According to PBE, orthorhombic ordered HfGa₀.₅Al₀.₅ [Cmmm] (+2% (010) biaxial strain) has a longest distance from Ga to its first shell of neighbours of 3.074 Å and a strain normal to the (010) plane of -2.067 %.

According to vdW-DF-cx, cubic Ta₃Au [Pm3̄n] (fixed V₃Au cell) has a density of states within about 0.2 eV of the Fermi level of 0.943 states/eV per atom.

Experimentally, GeS (Pnma) has a volume of 20.48 Å³/atom (diffraction). At the LDA level, rock-salt germanium monosulfide [Fm3̄m] shows a volume of 18.5 Å³/atom.

According to GFN1-xTB (tight binding), rhombohedral ordered Si₀.₅Ge₀.₅ [R3̄m] (+1% (101̄0) biaxial strain) has an energy relative to the unstrained cell of 2.116 meV/atom and a mean in-plane stress, positive in tension of 1.446 GPa.